Calculated properties

Task: estimate the GGA-PBEsol result for La2O2ClI in P4mm.
Answer: volume 22.1 Å³/atom

Task: estimate the HISS result for rhombohedral Ga5Al2As4Sb3 in R3m ((10-10) plane strained biaxially by -1.5%).
Answer: volume 24.5 Å³/atom

Task: estimate the MACE-MPA-0 (machine-learned potential) result for monoclinic ordered Ba0.25Sr0.5Ca0.25Te in P2/m.
Answer: volume 38.3 Å³/atom

Q: What does PET-MAD-S 1.6 (machine-learned potential) give for monoclinic GaAl4BAs6 in Cm?
A: The volume is 21.3 Å³/atom.

Q: What does GGA-PBEsol give for orthorhombic InGaAlSb3 in C2221?
A: The volume is 30.6 Å³/atom.

Q: What does r²SCAN+D3(BJ)-ATM give for rhombohedral Mg4S5O3 in R3?
A: The volume is 14.8 Å³/atom.

Q: What does HSE12s give for cubic NiCu2Al in F-43m?
A: The volume is 11.9 Å³/atom.

Q: What does HSE give for orthorhombic IrAsTe in Pmn21 ((100) plane strained biaxially by -2%)?
A: The volume is 19.8 Å³/atom.

Q: What does AM05 give for tetragonal Ti2Au in I4/mmm?
A: The volume is 16.5 Å³/atom.

Measurements on NbPt2 (Immm) at ambient pressure find a volume of 15.60 Å³/atom (diffraction).
Q: What does MS0 give for NbPt2 in P6/mmm (at 12 GPa)?
A: The volume is 15.0 Å³/atom.

Task: estimate the LDA result for rhombohedral Pb3HgSnS5 in R3m.
Answer: volume 23.2 Å³/atom

Q: What does HSE give for tau-manganese aluminum (uniaxial strain ∥ [100]: -0.5%) (remark: doubtful)?
A: The volume is 15.2 Å³/atom.

Q: What does HSE give for rhombohedral MgRh5 in R32 ((0001) plane strained biaxially by +2.4%)?
A: The volume is 14.2 Å³/atom.

Q: What does GGA-PBEsol give for tetragonal Ag2ZnPbTe4 in I-42m (at 1 GPa)?
A: The volume is 31.3 Å³/atom.

Experiment gives unstrained AlSb (F-43m) a volume of 28.86 Å³/atom (diffraction).
Task: estimate the PET-OMat-S (machine-learned potential) result for AlSb in F-43m (+2.4% biaxial strain in the (110) plane).
Answer: volume 31.3 Å³/atom

Q: What does SOGGA11 give for tetragonal K2TeBr4I2 in I4/m?
A: The volume is 49.1 Å³/atom.